DFT results

1. MnRh2Ga in #225, ε_[001] = -1.5%, uniaxial: LDA+SOC net moment 1.02 μB per atom
2. CoCu5 in #65: r2SCAN+SOC net moment 0.29 μB per atom
3. Co2FeGa in P4/mmm: GGA-PBEsol net moment 1.22 μB per atom [measured: Co2FeGa (Fm-3m): saturation moment per atom 1.26 μB]
4. SrFe2O6 in P-31m, on the lattice of SrRu2O6: TPSS net moment 0.67 μB per atom
5. WNi3 in #221: GGA-PBEsol net moment 0.39 μB per atom
6. Co3Al in #225: AM05 net moment 0.94 μB per atom
7. VWSe2Te2 in #156, at the lattice parameters of TaWSe2Te2: rVV10 net moment 0.15 μB per atom
8. antiperovskite Mn3ZnN in #221: mBEEF net moment 2.05 μB per atom
9. CoPdAg2In in #156: TASK net moment 0.44 μB per atom
10. FeIr5 in #65, ε_[100] = +1.2%, uniaxial: HSE net moment 0.00 μB per atom
11. ordered CuSn0.5Si0.5O3 in #25, +0.75% shear, axes [100] and [010]: r²SCAN (remark: not the ground state; doubtful: it relaxed to a cell whose proportions differ from the given one's by over 8%) net moment 0.20 μB per atom
12. ZrFeIrIn in F-43m, on the lattice of TiFeIrIn: LDA net moment 0.00 μB per atom